Calculated properties

zinc blende ruthenium nitride was studied in the RPA on formation and cohesion (on r²SCAN's orbitals), where its ΔE$_f$^RPA equals 0.42 eV atom⁻¹ and its cohesive energy in the random-phase approximation equals 5.25 eV atom⁻¹.
The (131) surface of Sn5Se6 (C2/m) was studied in r²SCAN+rVV10, where its vacuum work function equals 4.70 eV.
BaB6 (Pm-3m) was studied in the RPA on the volume (on r²SCAN's orbitals), where its RPA equilibrium volume equals 11.06 Å³/atom. As measured, it has a volume of 11.11 Å³/atom (diffraction).
Within r²SCAN, scandium pyrogermanate (Fd$\bar{3}$m) is found to have a B$_0$ of 235 GPa.
Within r²SCAN, In$_8$Na(001) (I4/mmm) is found to have a vacuum work function of 3.80 eV.
Within r²SCAN+rVV10, LiCuIn2S4 (I-4) is found to have a crystal density of 4.11 g/cc, an energy above the convex hull of competing phases of 5 meV atom⁻¹ and an energy of cohesion of 3.79 eV atom⁻¹.
CuNa$_4$O$_3$ (Cc) was studied in r²SCAN+U+rVV10, where its B$_0$ equals 54 GPa.
Within r²SCAN+rVV10, strontium hexahydroxocuprate(II) (P2$_1$/c) is found to have a crystal density of 4.05 g/cc, an energy above the convex hull of competing phases of -17 meV atom⁻¹ and an energy of cohesion of 4.30 eV atom⁻¹.
Within r²SCAN, Zn$_4$Pt$_2$Y (P4$_2$/mnm) is found to have a crystal density of 10.50 g/cc, an energy above the convex hull of competing phases of -12 meV atom⁻¹, an energy of cohesion of 3.77 eV atom⁻¹ and a density of states at the Fermi level of 0.33 per eV per atom.
The (001) surface of CuSbSe (Pbcn) was studied in r²SCAN, where its vacuum work function equals 4.85 eV.
Within r²SCAN, Sc2Ni6B (Fm-3m) is found to have an enthalpy of formation of -0.49 eV atom⁻¹.
Mo$_2$Ta (I4/mmm) was studied in r²SCAN, where its enthalpy of formation equals -0.18 eV atom⁻¹.
Within the RPA on the spins' coupling (on r²SCAN+U's orbitals), V$_6$O$_5$F$_{19}$ (Cm) (remark: too small to rank the orders) is found to have a RPA energy gain of ferromagnetic over antiparallel alignment of -1 meV per magnetic atom.
dolomite-type SrSnB$_2$O$_6$ was studied in AFQMC on cohesion (against r²SCAN), where its cohesive energy correction ΔE$_{coh}$ from AFQMC equals -0.04 eV atom⁻¹.
MnHf$_3$N (Cmcm) was studied in r²SCAN, where its enthalpy of formation equals -0.86 eV atom⁻¹.
VSe$_5$ (Cmcm) was studied in PBEsol+DMFT at 600 K with a fixed double counting, paramagnetic, where its calculated paramagnetic-phase band gap from dynamical mean-field theory equals 0.0 eV, its maximum DMFT instantaneous local moment √⟨m_z²⟩ equals 1.99 μB and its maximum persistent local magnetic moment along one axis in the paramagnetic state (DMFT) equals 1.24 μB.
Within r²SCAN, Th$_5$Nd(103) (P4/mmm) is found to have a surface energy γ of 1.07 J m⁻².
Within HSE06, with r²SCAN's spin-orbit correction, gallium arsenide is found to have a calculated band-gap energy (E$_g$) in the PV cell of 1.34 eV. In experiments on GaAs (F-43m), the band gap is 1.43 eV (sphalerite, at Γ).
Within the RPA on the spins' coupling (on r²SCAN+U's orbitals), CaV$_2$O$_{10}$P$_2$ (Fdd2) (remark: too small to rank the orders) is found to have a RPA energy gain of ferromagnetic over antiparallel alignment of 0.0 meV per magnetic atom.
Within the RPA on a reaction (on r²SCAN's orbitals), Rb3Ir2H9 (P63/mmc) is found to have a RPA mean reaction energy for full H$_2$ release of 0.94 eV per molecule.
Within HSE06+D3, PtNa$_2$S$_2$ (Cmc2$_1$) is found to have a calculated energy band gap of 2.30 eV.
CuLiO (I4/mmm) was studied in r²SCAN, harmonic, where its softest optical mode frequency at the Γ point (r2SCAN, negative for an unstable mode) equals 98 cm^-1, its highest zone-centre mode frequency from r²SCAN, neglecting LO–TO splitting equals 627 cm^-1, its lowest r2SCAN vibrational frequency among modes that double the unit cell (negative for an imaginary mode) equals 53 cm^-1, its r2SCAN most negative phonon frequency (0 if no imaginary modes) equals 0 cm^-1, its highest lattice vibrational frequency from the r2SCAN meta-GGA equals 676 cm^-1 and its mode-averaged phonon frequency ω$_{avg}$ from the r2SCAN meta-GGA equals 344 cm^-1.
Bi2O2(SO4) (C2/c) was studied in HSE06 with spin-orbit coupling, where its calculated energy band gap equals 3.37 eV.
Within r²SCAN+rVV10, Al$_2$BeSiN$_4$ (I$\bar{4}$2m) is found to have a B$_0$ of 221 GPa.
Y$_2$SiSe (Cmcm) was studied in r²SCAN+rVV10 (remark: the crystal is unstable), where its negative of the reaction energy for O$_2$ uptake equals 12.19 eV per molecule.
AlNi$_3$LiO$_5$ (Cm) was studied in r²SCAN+U, where its enthalpy of formation equals -1.92 eV atom⁻¹.
ordered CoGa$_{0.5}$Al$_{0.5}$(211) (Fm$\bar{3}$m) was studied in r²SCAN, where its vacuum work function equals 4.39 eV.
ordered In$_{0.5}$Al$_{0.5}$Bi (I$\bar{4}$2d) was studied in r²SCAN+rVV10, where its mean atomic volume equals 34.7 Å³/atom.
Within r²SCAN, Cs2Hg3I8 (Cm) is found to have a mean atomic volume of 48.2 Å³/atom. When it is measured, the volume is 45.23 Å³/atom (294 K, diffraction).
PbNiF6 (R-3) was studied in r²SCAN, where its largest local moment equals 1.70 μB, its magnetic polarization J equals 0.00 T and its ferromagnetic stabilization energy relative to the lowest competing magnetic order equals -5 meV per magnetic atom.
Within GW (G0W0 from r²SCAN), ordered Hg$_{0.4}$Cd$_{0.4}$Zn$_{0.2}$Se (I$\bar{4}$m2) is found to have a calculated energy band gap of 0.72 eV.
ordered In$_{0.75}$Al$_{0.25}$P (I$\bar{4}$2m) was studied in HSE06, where its mean atomic volume equals 24.2 Å³/atom.